DFT results

Crystal, Symmetry, Method, Remark, Highest zone-center phonon frequency [cm-1], experiment
Cr2As, P4/nmm, r2SCAN meta-GGA, without LO-TO splitting, 270, -
IrLi8O6, R-3, r2SCAN meta-GGA, has imaginary modes; without LO-TO splitting, 671, -
CrB6H16, P-1, r²SCAN+rVV10, without LO-TO splitting, 2632, -
GaLiCl3, Pnma, r2SCAN meta-GGA, without LO-TO splitting, 370, -
RbP4N7, Pnma, r2SCAN meta-GGA, without LO-TO splitting, 1350, -
HfAg3NaSe4, P-43m, r²SCAN+rVV10, without LO-TO splitting, 240, -
Ac3O4I, P4/mmm, r2SCAN meta-GGA, without LO-TO splitting, 490, -
AgCsBr2, Cmcm, r²SCAN+rVV10, without LO-TO splitting, 156, -
SiSe2 (silicon diselenide), I-42d, r²SCAN+rVV10, without LO-TO splitting, 450, "SiSe2 (bulk chain structure of edge-sharing tetrahedra, Ibam): highest zone-centre phonon = 515 cm⁻¹ (Raman)"
YGe2, Cmmm, r2SCAN meta-GGA, without LO-TO splitting, 241, -
Ag2ThP2, P-3m1, r2SCAN meta-GGA, without LO-TO splitting, 290, -
PbMn(SO4)2, P43212, r²SCAN+U, without LO-TO splitting, 1187, -
Cu2CaGe2, I4/mmm, r2SCAN meta-GGA, without LO-TO splitting, 227, -
NaAg(NO2)2 (silver sodium nitrite), Fdd2, r2SCAN meta-GGA, without LO-TO splitting, 1346, -
C8H16B2CaN4, Ccce, r²SCAN+rVV10, has imaginary modes; without LO-TO splitting, 3191, -
Sn3SrCs4Se9, R3, r²SCAN+rVV10, without LO-TO splitting, 261, -
maxwellite-type NaFeSO4F, -, r²SCAN+U, has imaginary modes; without LO-TO splitting, 1146, -
TiCrAgS4, I212121, r2SCAN meta-GGA, without LO-TO splitting, 391, -
Tb2Te4O11, C2/c, r2SCAN meta-GGA, without LO-TO splitting, 791, -
PtS2 (platinum disulfide), Fd-3m, r2SCAN meta-GGA, without LO-TO splitting, 353, "PtS2 (P-3m1): highest zone-centre phonon = 343 cm⁻¹ (film, Raman)"
GeTa3P6O24, R3, PBEsol+U, without LO-TO splitting, 1227, -
BiSr4SbO, I4mm, r²SCAN+rVV10, without LO-TO splitting, 294, -
AuAsO2, C2, r²SCAN+rVV10, without LO-TO splitting, 836, -
B2 rubidium fluoride, -, r2SCAN meta-GGA, without LO-TO splitting, 131, RbF (Fm-3m): highest zone-centre phonon = 156 cm⁻¹ (far-infrared reflection)